At the r2SCAN level, WMoN2 (Pmc21, orthorhombic) ((100) in-plane biaxial strain of -1.5%) shows a density of states within about 0.2 eV of the Fermi level of 0.336 states/eV per atom, an energy relative to the unstrained cell of 11.34 meV/atom and a mean in-plane stress, positive in tension of -12.21 GPa.
According to PBEsol, MoGa2 (P63/mmc, hexagonal) has a volume of 16.4 Å³/atom.
According to PBE, Cu2TlInSe4 (I-4) (+2.4% uniaxial strain along [001]) has a mean transverse strain of -0.919 %.
According to Stillinger-Weber (force field), CdZnS2 (P3m1, trigonal) (remark: without LO-TO splitting) has a top optical phonon of 448 cm-1.
At the r2SCAN level, SrNbO3 (Pm-3m, cubic) (at the lattice parameters of SrTiO3) shows a lowest optical phonon at the zone centre (negative if imaginary) of 139.9 cm⁻¹.
At the PET-MAD-S 1.6 (machine-learned potential) level, zinc-blende GaSb (F-43m, cubic) (at the lattice parameters of AlSb) shows a longitudinal speed of sound in a polycrystal of 3.874 km/s, a transverse speed of sound in a polycrystal of 2.281 km/s and an elastic Debye temperature of 243.4 K. As measured, unstrained GaSb (F-43m) has a longitudinal speed of sound of 4.26 km/s (298 K) and a transverse speed of sound of 2.52 km/s. As measured, unstrained GaSb (zincblende, F-43m) has a Debye temperature of 266 K (300 K).
According to PET-OMat-S (machine-learned potential), L10 NiFe (P4/mmm) has a shear modulus (Hill average) of 84.99 GPa, a Young's modulus (Hill average) of 218.8 GPa, an elastic constant C11 of 326.2 GPa, an elastic constant C12 of 28.81 GPa, an elastic constant C13 of 140.6 GPa and an elastic constant C33 of 283.0 GPa.
At the PBE+D3 level, Zn4As2S (P4/mmm, tetragonal) shows a volume of 19.3 Å³/atom.
At the PBEsol+SOC level, Hf4AuCu (C2/m, monoclinic) shows a density of states within about 0.2 eV of the Fermi level of 0.509 states/eV per atom.
According to LDA, Sc2S2Se (P-3m1, trigonal) (remark: without LO-TO splitting) has a top optical phonon of 381 cm-1.
According to PBE, Ba2ZrTiO6 (Pmm2, orthorhombic) (at the lattice parameters of Pb2ZrTiO6) has a calculated smallest direct gap of 3.108 eV.
According to BLYP, zinc-blende CdS (F-43m) has a volume of 27.6 Å³/atom. Experimentally, CdS (F-43m) has a volume of 24.81 Å³/atom (diffraction).
At the GFN1-xTB (tight binding) level, Ti4HfCN4 (R3m, rhombohedral) shows a volume of 9.6 Å³/atom.
At the r2SCAN level, PdCoPt3Ni3 (P-4m2) (remark: doubtful: it includes the strain energy of another functional's geometry) shows an energy of formation of -0.08 eV/atom.
At the PBE level, Pd7Ni2Cu19 (P4/mmm, tetragonal) shows a net moment of 0.00 μB/atom.
According to PBEsol, HgZnSn2O6 (R3) (+2.4% biaxial strain in the (0001) plane) (remark: doubtful) has a hole mass (harmonic mean over directions) of 4.090 m_e.
According to HSE06@PBE, HgZnS2 (P3m1, trigonal) ((10-10) in-plane biaxial strain of +0.5%) has a calculated smallest direct gap of 1.410 eV.
At the vdW-DF-cx level, K2NiF4-type Ca2SiO4 (I4/mmm) (+1% biaxial strain in the (110) plane) shows a mean electron mass of 0.63 m_e.
According to PBEsol, sperrylite (PtAs2) has a calculated band gap of 0.21 eV. As measured, it has a band gap of 0.5 eV (polycrystal, thermal gap, approximate, sintered sample, resistivity vs temperature).
According to PBEsol, Heusler Ni2MnSn (Fm-3m) has a lattice constant a of 5.961 Å, a density of 9.128 g/cm³ and a mean distance to the nearest neighbour of 2.581 Å. Measurements on it find a = 6.053 Å (L21, 298 K).
According to PBEsol, LiNbO3-type ZnGeO3 ((0001) in-plane biaxial strain of +1%) has a strain normal to the (0001) plane of -0.751 %.
According to r2SCAN, Ta2NbC3 (P-6m2) has a calculated band gap of 0.00 eV.
At the SevenNet-0 (machine-learned potential) level, MgZnIn4O8 (F-43m, cubic) shows a volume of 13.3 Å³/atom.
At the PBEsol level, GaVC2 (P3m1, trigonal) (uniaxially strained by -2.25% along [0001]) shows a hole mass (harmonic mean over directions) of 0.725 m_e.